Within SevenNet-0 (machine-learned potential), Pd4GeSi3 [P21/m] is found to have a formation energy from the elements of -0.53 eV per atom.
Within GGA-PBE, MgLiBi [F-43m] is found to have a formation energy from the elements of -0.26 eV per atom.
Within PET-OMat-S+D3(BJ) (machine-learned potential), YCuSe2 [P21/c] (ε_biax = -3% in the (100) plane) is found to have a mean atomic volume of 19.6 Å³ per atom.
PbSnSeTe [P4/mmm] (ε_biax = -2% in the (001) plane) was studied in PET-OMat-S (machine-learned potential), where its mean atomic volume equals 30.7 Å³ per atom.
TiNb3O8 [Immm] (-2% biaxial strain in the (001) plane) was studied in r²SCAN+rVV10, where its density of states within about 0.4 eV of the Fermi energy equals 0.294 states/eV per atom.
HfSi3C2Ge2 [P3m1] was studied in r²SCAN+rVV10, where its mean atomic volume equals 14.9 Å³ per atom.
Experiment gives Sr3Fe2O5Br2 (I4/mmm) an ordered moment of 4.07 μB (for Fe, at 2 K, by neutron diffraction, on a powder). Within LDA, Sr3Fe2O5Br2 [I4/mmm] (+0.75% uniaxial strain along [001]) is found to have a density of states within about 0.4 eV of the Fermi energy of 0.357 states/eV per atom, a degree of spin polarisation around EF of -25.78 % and a highest spin magnetic moment among all atomic sites of 3.187 Bohr magnetons.
Within GGA-PBE, BaNaAgSnSe4 [C2] (at 2 GPa) is found to have a mean atomic volume of 28.2 Å³ per atom.
HgCd5Se5Te [Cm] was studied in GGA-PBEsol, where its average nearest-neighbor distance at the 4-coordinate Hg site equals 2.659 Å.
Within r²SCAN, Si2CGe [P3m1] is found to have a density of states within about 0.2 eV of the Fermi energy of 0.177 states/eV per atom.
FePt2Ni9 [P4/mmm] (ε_biax = +3% in the (110) plane) was studied in GGA-PBEsol, where its mean atomic volume equals 11.8 Å³ per atom.
H2TaNbO6 [C2/c] was studied in HSE06@PBE, where its computed energy band gap equals 5.67 eV.
Within r²SCAN+SOC, C15 HfZn2 [Fd-3m] is found to have a DOS at the Fermi level of 1.242 states/eV per atom, a modulus of rigidity (Hill average) of 68.80 GPa, a modulus of elasticity (Hill average) of 173.9 GPa, a C11 of 213.6 GPa, a C12 of 77.06 GPa and a C44 of 69.17 GPa.
Within WC, Ru2GeSi [P21] (under uniaxial strain of -2.25% in the [010] direction) is found to have a mean atomic volume of 13.5 Å³ per atom.
As measured, unstrained SnO2 (P42/mnm) has an electron mass of 0.3 m_e (density-of-states). Within GGA-PBEsol, cassiterite (SnO2) (ε_biax = +0.5% in the (001) plane) is found to have an electron effective mass of 0.16 m0.
Within GGA-PBEsol, a sheet of ZrTiSnSe6 (+2.4% biaxial strain in its plane) is found to have a directionally averaged hole effective mass (harmonic mean) of 0.288 m0, a strain-induced change in total energy of 10.51 meV per atom and a mean normal membrane stress (tension positive) of 1.678 N/m.
Within LDA, LaMnZn2 [P4/mmm] (-1% uniaxial strain along [100]) is found to have a net spin moment of 0.84 Bohr magnetons per atom.
Within PET-OMAD-S (machine-learned potential), GaAlO3 [R32] (ε_biax = +1% in the (0001) plane) is found to have a strain-induced change in total energy of 2.728 meV per atom and a mean biaxial stress (tension positive) of 4.744 GPa.
SrNi2Ag3 [P6/mmm] (ε_biax = +1% in the (0001) plane) was studied in r²SCAN (remark: doubtful), where its density of states within about 0.2 eV of the Fermi energy equals 0.515 states/eV per atom.
Within r²SCAN+rVV10, Hf4S5SeTe2 [P3m1] is found to have a density of states within about 0.4 eV of the Fermi energy of 0.314 states/eV per atom.
Sc3SbTe6 [R3m] was studied in PBE+D3(BJ), where its computed energy band gap equals 0.00 eV.
Within WC, Zr3Sn3N8 [R3] is found to have a computed energy band gap of 0.93 eV.
A sheet of Sc4COCl4 (+3% biaxial strain in its plane) was studied in GGA-PBEsol, where its density of states within about 0.2 eV of the Fermi energy equals 0.333 states/eV per atom, its strain-induced change in total energy equals 16.97 meV per atom and its mean normal membrane stress (tension positive) equals 4.556 N/m.
Experimentally, unstrained GaP0.5As0.5 (alloy, F-43m) has a band gap of 2.05 eV. Within PBE+SOC, CuAu-ordered Ga2PAs (ε_biax = -3% in the (001) plane) is found to have a computed energy band gap of 0.88 eV.
Within rev-vdW-DF2, Ge2InGaTe5 [P3m1] (+0.75% biaxial strain in the (0001) plane) is found to have an εzz (z normal to the (0001) plane) of -0.880 %.
Within GGA-PBE, Na6Sn2S7 [C2/c] (ε_biax = -0.75% in the (100) plane) is found to have a longest Sn–X distance (X = first-shell neighbor) of 2.468 Å and an εzz (z normal to the (100) plane) of 1.126 %.
Li5TaO5 [C2/m] was studied in HSE06@PBE, where its computed Eg (direct) equals 5.725 eV.
Experimentally, MgSnO3 (phase not stated) has an optical gap of 3.38 eV (film, direct allowed, spray-deposited from 1:1 Mg:Sn solution, annealed at 500 C, Tauc plot). Within GGA-PBEsol, MgSnO3 [Pm-3m] (at 10 GPa) is found to have a computed energy band gap of 1.19 eV.
Within SCAN, PbTiO2S [P4/mmm] (remark: doubtful: it includes the strain energy of another functional's geometry) is found to have a formation energy from the elements of -1.95 eV per atom.
Within LDA, In3Al2P2As3 [R3m] is found to have a directionally averaged hole effective mass (harmonic mean) of 0.157 m0.
FeCo7 [Pmm2] was studied in GGA-PBE, where its density of states within about 0.2 eV of the Fermi energy equals 0.972 states/eV per atom, its degree of spin polarisation around EF equals -66.28 % and its highest spin magnetic moment among all atomic sites equals 2.445 Bohr magnetons.
ZrTi2NiSi4 [Pmm2] was studied in GGA-PBEsol, where its lattice parameter a equals 3.651 Å, its lattice constant b equals 7.143 Å, its lattice parameter c equals 4.459 Å, its theoretical density equals 5.112 g/cc and its mean nearest-neighbour (NN) spacing equals 2.484 Å.